vanadium phosphide VP (P-6m2, No. 187) by PBEsol -> density of states within about 0.4 eV of the Fermi level 0.440 states/eV per atom, Drude plasma energy (mean over directions) 2.447 eV, Drude plasma energy (in the basal plane) 1.948 eV, Drude plasma energy (along c) 3.221 eV, resistivity times mean free path, ρλ (mean over directions) 28.36 10⁻¹⁶ Ω m², resistivity times mean free path, ρλ (in the basal plane) 37.81 10⁻¹⁶ Ω m²
Ir-Cu compound Ir5Cu (P4/mmm, No. 123) by PBEsol -> volume 13.7 Å³/atom
CuHg2GaTe3S (Cm) by r2SCAN -> mean distance from Te to its 4 nearest neighbours 2.727 Å, mean distance from S to its 4 nearest neighbours 2.467 Å
Cs2AuBr (R3m) by PBEsol (remark: doubtful) -> hole mass (harmonic mean over directions) 5.918 m_e
Al1 B2 P3 (P3m1, No. 156) by HSE06 (remark: without LO-TO splitting) -> highest zone-center phonon frequency 781 cm-1
YLuB2 (P-1) by PBEsol -> formation energy -0.43 eV/atom
VFeRhPt (Pmmm), +1% uniaxial strain along [001] by LDA (remark: doubtful) -> net magnetic moment 0.44 μB/atom
HgZnSTe (R3m) by r2SCAN -> volume 27.2 Å³/atom
Ti-Rh-Ga compound TiRhGa (P63/mmc, No. 194) by PET-OMAD-S (machine-learned potential) -> formation energy -0.73 eV/atom
copper manganese indium sulfide CuMn2InS4 (I-42m, No. 121) by MACE-MPA-0+D3(BJ) (machine-learned potential) (remark: without LO-TO splitting) -> highest zone-center phonon frequency 315 cm-1
Ga2PSb (R3m), +2.4% uniaxial strain along [0001], other dimensions held by r2SCAN -> density of states within about 0.2 eV of the Fermi level 0.022 states/eV per atom, energy relative to the unstrained cell 6.060 meV/atom, uniaxial stress, positive in tension 3.247 GPa
iron sulfide FeS (P4/nmm, No. 129), [100] axis strained by +2%, remaining dimensions unchanged by LDA -> lowest optical phonon at the zone centre (negative if imaginary) 261.0 cm⁻¹
cobalt aluminum indium germanide Co4Al2InGe (Pmmm, No. 47) by r2SCAN+rVV10 (remark: doubtful: it includes the strain energy of another functional's geometry) -> energy of mixing from Co4Al3Ge and Co4In3Ge in the Pmmm structure 39.56 meV/atom
barium silver bromide BaAgBr6 (R-3m, No. 166) by r2SCAN -> lowest optical phonon at the zone centre (negative if imaginary) 17.87 cm⁻¹
Hf-Zr compound HfZr2 (P-62m, No. 189) by r2SCAN+rVV10 -> density of states within about 0.2 eV of the Fermi level 0.793 states/eV per atom
lithium yttrium rhodium oxide Li2YRhO4 (P2/m, No. 10) by PBEsol -> formation energy -2.12 eV/atom
Cu-Au-Sn compound CuAuSn (I4/mmm, No. 139), (001)-plane biaxial strain: +1.5% by r2SCAN -> lattice constant a 4.181 Å, lattice constant c 12.58 Å, density 11.45 g/cm³, mean distance to the nearest neighbour 2.682 Å, shortest distance from Cu to its first shell of neighbours 2.653 Å, longest distance from Cu to its first shell of neighbours 2.957 Å
titanium nickel arsenide TiNiAs (P63/mmc, No. 194) by PET-OMat-S (machine-learned potential) -> formation energy -0.63 eV/atom
Hf-Sc-Cu-Al compound HfSc2Cu3Al6 (C2/m, No. 12) by r2SCAN+SOC -> density of states within about 0.4 eV of the Fermi level 0.420 states/eV per atom, energy of mixing from HfCuAl2 and ScCuAl2 in the P4/mmm structure -4.254 meV/atom
Na2LiAgAu2C6 (C2) by r2SCAN+D4 (remark: doubtful) -> mean electron effective mass 0.34 m_e
Ni2AlSi2 (P-3m1) by PBEsol -> density of states within about 0.2 eV of the Fermi level 0.282 states/eV per atom, shear modulus (Hill average) 59.08 GPa, Young's modulus (Hill average) 158.5 GPa, elastic constant C11 253.0 GPa, elastic constant C12 134.5 GPa, elastic constant C13 101.3 GPa
NaTlI2 (R3m) by TASK -> calculated band gap 4.23 eV
InAlGaP3 (Cc) by r2SCAN+D3(BJ)-ATM (remark: doubtful) -> mean electron effective mass 0.37 m_e
Ba1 Ca1 O6 Sr1 Te1 (Cm, No. 8) by r2SCAN -> formation energy -2.61 eV/atom
Pb4SSeTe2 (P3m1) by TM -> calculated band gap 0.91 eV
potassium lithium thorium sulfide K2Li2ThS4 (C2/m, No. 12) by PBEsol -> volume 23.6 Å³/atom
O6 Sb1 Sc1 Zn2 (R3, No. 146), +2.4% [0001] uniaxial strain by DD-RSH-CAM -> calculated band gap 5.84 eV
Ca2 Hg1 N1 P1 (P4/mmm, No. 123) by r2SCAN (remark: without LO-TO splitting) -> highest zone-center phonon frequency 574 cm-1
Ag-Cu-Ga compound AgCuGa2 (I-4m2, No. 119) by HISS+SOC -> density of states within about 0.2 eV of the Fermi level 0.274 states/eV per atom, mean Fermi velocity 12.82 10⁵ m/s
Ga5AlP4As2 (P3m1) by RS-DDH -> calculated smallest direct gap 1.504 eV
MoSnS4 (I-4) by HSE06 -> calculated band gap 0.29 eV
monoclinic ZrO2 (P21/c), at 5 GPa by WC -> calculated smallest direct gap 3.902 eV; vs expt.: ZrO2 (monoclinic, P21/c) at ambient pressure: smallest direct gap 5.3 eV (electron energy loss spectroscopy)